Computed values

Q: What does DFT-r2SCAN give for MgGa<sub>2</sub>HfO<sub>6</sub> (R3) (-2.4% uniaxial strain parallel to [11-20])?
A: The calculated E<sub>gap</sub> is 4.4 eV.

Task: estimate the DFT-HSE06 result for Nb<sub>3</sub>Cu<sub>2</sub> (I4/mmm) (lattice parameters set to V<sub>3</sub>Cu<sub>2</sub> values).
Answer: calculated E<sub>gap</sub> 0.0 eV

Measurements on unstrained ZrN (NaCl type, Fm-3m) find a band gap of 0 eV (a metal, no gap).
Q: What does DFT-r2SCAN give for rocksalt zirconium(III) nitride (Fm-3m) (biaxial ε<sub>∥</sub> = +1.6%, (110) plane)?
A: The calculated E<sub>gap</sub> is 0.0 eV.

Task: estimate the DD-RSH-CAM result for KSnHI<sub>2</sub> (P2<sub>1</sub>/m) (lattice parameters set to KSnFI<sub>2</sub> values).
Answer: calculated E<sub>gap</sub> 3.6 eV

Task: estimate the r²SCAN0 result for InGaS2 (Pmn21) (-2.4% uniaxial strain along [010], other dimensions held).
Answer: calculated E<sub>gap</sub> 3.8 eV

Task: estimate the DFT-HSE06 result for ScHfP<sub>2</sub> (C2/m).
Answer: calculated E<sub>gap</sub> 0.0 eV

Task: estimate the DFT-PBEsol result for MgCuPtAl (F-43m).
Answer: calculated E<sub>gap</sub> 0.0 eV

Q: What does HSE03+SOC give for ZrNbSi (Ima2) (on the lattice of ZrWSi)?
A: The calculated E<sub>gap</sub> is 0.0 eV.

Task: estimate the DFT-HSE06 result for Sr<sub>4</sub>ZnCdBi<sub>4</sub> (Cm) (biaxial ε<sub>∥</sub> = +2.4%, (001) plane).
Answer: calculated E<sub>gap</sub> 0.3 eV

Task: estimate the MS1 result for CaSn<sub>2</sub>O<sub>5</sub> (C2/c).
Answer: calculated E<sub>gap</sub> 1.9 eV

Task: estimate the MS-PBEl result for Hf<sub>2</sub>ZrTiO<sub>8</sub> (Cmm2).
Answer: calculated E<sub>gap</sub> 2.9 eV

Q: What does MGGAC give for LiCdPTe<sub>4</sub> (I-4) ([110] axis strained by -2.4%, remaining dimensions unchanged)?
A: The calculated E<sub>gap</sub> is 1.3 eV.

Task: estimate the HISS result for Zr<sub>3</sub>Mn<sub>3</sub>Co<sub>3</sub>SiGe<sub>2</sub> (Imm2).
Answer: calculated E<sub>gap</sub> 1.6 eV

Task: estimate the DFT-r2SCAN result for MgLu2SiO6 (I4/m).
Answer: calculated E<sub>gap</sub> 4.5 eV

As measured, unstrained Ti2InC (P63/mmc) has a band gap of 0 eV (a metal, no gap).
Q: What does DFT-r2SCAN give for Ti<sub>2</sub>InC MAX phase (biaxial ε<sub>∥</sub> = +2.4%, (10-10) plane)?
A: The calculated E<sub>gap</sub> is 0.0 eV.

Q: What does PBEsol+D3(BJ)-ATM+SOC give for Fr2TlInI6 (Fm-3m)?
A: The calculated E<sub>gap</sub> is 0.3 eV.

Q: What does DFT-HSE06 give for Ga3AlAs2Sb2 (R3m) (-1% uniaxial strain along [1-100])?
A: The calculated E<sub>gap</sub> is 0.2 eV.

In experiments on Kr (solid) at ambient pressure, the band gap is 11.6 eV (ionization to conduction band bottom).
Task: estimate the ωB97X result for Kr (krypton) (P6<sub>3</sub>/mmc) (pressurized to 3 GPa).
Answer: calculated E<sub>gap</sub> 13.3 eV

Task: estimate the DFT-PBEsol result for ordered Hf<sub>0.5</sub>Ti<sub>0.5</sub>Ni<sub>3</sub> (P-6m2).
Answer: calculated E<sub>gap</sub> 0.0 eV

Task: estimate the r²SCANh result for Mg<sub>2</sub>Hg<sub>2</sub>Se<sub>3</sub>Te (R3m) (biaxial ε<sub>∥</sub> = -2%, (11-20) plane).
Answer: calculated E<sub>gap</sub> 0.8 eV

Q: What does DFT-PBEsol give for ScNi<sub>2</sub>In (Fm-3m)?
A: The calculated E<sub>gap</sub> is 0.0 eV.

Experiment gives unstrained InAs (phase not stated) a band gap of 0.36 eV (300 K, thermal band gap).
Q: What does DFT-HSE06 give for rocksalt indium monoarsenide (Fm-3m) (biaxial ε<sub>∥</sub> = -1%, (001) plane)?
A: The calculated E<sub>gap</sub> is 0.0 eV.

As measured, ZnO2 (Pa-3) has a band gap of 4.6 eV (nanostructure, optical absorption).
Task: estimate the DD-r²SCANH result for ZnO<sub>2</sub> (zinc dioxide) (Pa-3) (biaxial ε<sub>∥</sub> = -0.5%, (110) plane) (remark: doubtful: the k-points may have missed a band edge, or a crossing of bands).
Answer: calculated E<sub>gap</sub> 5.8 eV

Q: What does MS0 give for Mg3BN3 (P4/mmm) (-1.6% biaxial strain in the (001) plane)?
A: The calculated E<sub>gap</sub> is 0.9 eV.